First-principles data

crystal	space group	case	observed	functional	remark	result
PtPd2(0 0 1)	I4/mmm, no. 139	5.9 Å thick film	-	GGA-PBE	-	work function φ 5.1 eV
RhO2	P42/mnm	(100) surface, 11.2 Å film	-	DFT-LDA	-	density of states N(E) averaged over approximately EF ± 0.2 eV 0.831 states/eV per atom
TiPt2Se6	P-3m1, no. 164	point defect V_Se^{0} (site 1 of 3), 36-atom cell, chemical potentials of the pure elements	-	rev-vdW-DF2	doubtful: it includes the strain energy of another functional's geometry	formation energy 1.9 eV
In2O2ClBr	Pmm2	sheet, 2 layers	-	PBE+D3	doubtful	electron affinity χ 5.3 eV
In2Ga4Se3S3	Cm	sheet, 1 layer	-	DFT-LDA	-	calculated energy band gap 1.7 eV
ordered Cd0.5Zn0.5O(11-20)	R3m, no. 160	6.9 Å thick film	-	GGA-PBE	-	electron affinity χ 4.8 eV
PdNi2(1 0 1)	I4/mmm, no. 139	10.3 Å thick film	-	DFT-LDA	-	work function φ 4.8 eV
D1a WNi4	-	-	volume 11.67 Å³/atom (diffraction)	GGA-PBE	-	volume 12 Å³/atom